DFT-PBEsol predicts that Ge2Si (space group C2/m) has an average volume per atom of 21.9 A^3/atom. PET-OMat-S (machine-learned potential) predicts that orthorhombic Al8Co3Ru5 (space group Pmmm, no. 47) (+3.38% shear strain between [010] and [001]) has an E_strained − E_unstrained of 5.527 meV atom⁻¹ and a shear stress of 4.050 GPa. MACE-MPA-0 (machine-learned potential) gives Ag2CuAl (space group P3m1) a formation energy from the elements of -0.03 eV/atom. DFT-PBEsol gives ferroelectric LiO3Ta (space group R3c, no. 161) (+2% uniaxial strain along [11-20]) an average volume per atom of 10.7 A^3/atom. Experiment gives unstrained LiO3Ta (R3c) a volume of 10.57 Å³/atom (293 K, diffraction).